Calculated properties

ordered Ba0.5Ca0.5SnO3 [P4/mmm]
functional: PBEsol
remark: doubtful
directionally averaged hole effective mass (harmonic mean): 1.698 m₀

marcasite-type RuAs2, 16 GPa
functional: PBEsol
unit-cell parameter a: 5.317 angstrom
b lattice parameter: 6.034 angstrom
c lattice constant: 2.863 angstrom
mass per unit volume: 9.071 g/cc
average nearest-neighbor distance: 2.373 angstrom
shortest Ru nearest-neighbour distance: 2.373 angstrom
lab value: RuAs2 (Pnnm): a = 5.41, b = 6.17 Å (on the paper's own axes); RuAs2 (marcasite, Pnnm) at ambient pressure: density = 8.25 g/cm³ (from X-ray cell)

schuetteite (Hg3SO6) [P3121], (0001) biaxial strain, ε = -1.2%
functional: rev-vdW-DF2
calculated direct band gap: 0.999 eV

AlH3 [R-3c], -2.4% biaxial strain in the (0001) plane
functional: LDA
directionally averaged hole effective mass (harmonic mean): 0.959 m₀

ilmenite AgBiO3, uniaxially strained by +2.4% along [0001]
functional: r²SCAN
cell volume per atom: 14.9 A^3/atom
lab value: unstrained AgBiO3 (R-3): volume = 14.81 Å³/atom (diffraction)

L12 Ni3Si
functional: PBE
cell volume per atom: 10.8 A^3/atom

21R-SiC [R3m]
functional: PBE
E_form: -0.27 eV/atom
lab value: SiC (phase not stated): formation enthalpy = -15 kcal/mol (298 K)

AsSbI6, sheet
functional: PBEsol
average nearest-neighbor distance: 2.874 angstrom
z_max − z_min of the atomic positions: 3.414 angstrom
unit-cell parameter a: 7.278 angstrom
As-site bond length averaged over the 6 nearest neighbours: 2.855 angstrom